We ran r2SCAN on fergusonite LuNbO4 in C2/c and found that its volume is 11.9 Å³ per atom.
When W in Pm-3n is calculated with r2SCAN, the volume is 16.2 Å³ per atom. As measured, it has a volume of 16.42 Å³/atom (diffraction).
When SiC in C2/m (-2.4% uniaxial strain along [100]) is calculated with PET-OMat-S (machine-learned potential), the volume is 10.8 Å³ per atom. As measured, unstrained SiC (24-layer polytype, R3m) has a volume of 10.37 Å³/atom (diffraction).
We ran r2SCAN on AlCuSTe in I2_12_12_1, orthorhombic and found that its volume is 22.6 Å³ per atom.
We ran PBEsol on Sn6S2Se3Te in C2/m, monoclinic and found that its volume is 26.2 Å³ per atom.
When Pt2TiS2Se4 in P3m1, trigonal ((0001) plane strained biaxially by -1%) is calculated with r2SCAN+D3(BJ), the volume is 20.6 Å³ per atom.
We ran PET-OMat-S (machine-learned potential) on Al3PSb2 in Imm2, orthorhombic and found that its volume is 26.7 Å³ per atom.
When Ba2SrRuO6 in I4/m is calculated with SOGGA11 (remark: not the ground state), the volume is 16.2 Å³ per atom.